Simulation summary

## spinel FeCr2S4
PBE results
DOS near E_F (about ±0.4 eV): 0.461 states/eV per atom
spin polarization near E_F: 88.73 %
max. atomic spin moment m_s: 3.039 Bohr magnetons
experimental value: ordered moment = 3.69 μB (for Fe, at 4 K, by neutron diffraction, on a powder)

## ordered CdSe0.8Te0.1S0.1 in C222, orthorhombic
Stillinger-Weber (force field) results
atomic volume: 28.0 A^3/atom

## WMoC(001) slab in P21/c, monoclinic, d_slab = 9.1 Å
PBEsol results
average distance from each atom to its closest neighbor: 2.068 Å
film thickness measured between the outermost atomic centers: 7.653 Å
shortest nearest-neighbor distance: 2.021 Å

## YScAl4N6 in Cm, monoclinic, O(N) (site 2 of 4), 1 of 18 replaced
PBE results
remark: doubtful
net μ_spin per cell: 0.333 Bohr magnetons
max. atomic spin moment m_s: 0.100 Bohr magnetons

## rock-salt MgTe(001) slab, d_slab = 17.9 Å
r²SCAN results
ionization potential: 5.16 eV

## HfSnS2Se2 in Pm, monoclinic
PET-OMAD-S+D3(BJ) (machine-learned potential) results
B_0: 43 GPa

## GeAsSe in Pnna, orthorhombic, 2D sheet, 2-layer
PBE+D3(BJ) results
average distance from each atom to its closest neighbor: 2.410 Å
thickness t measured between outermost atomic centres: 9.214 Å
mean interlayer distance: 5.819 Å

## InCl, sheet
WC results
calculated band gap: 2.66 eV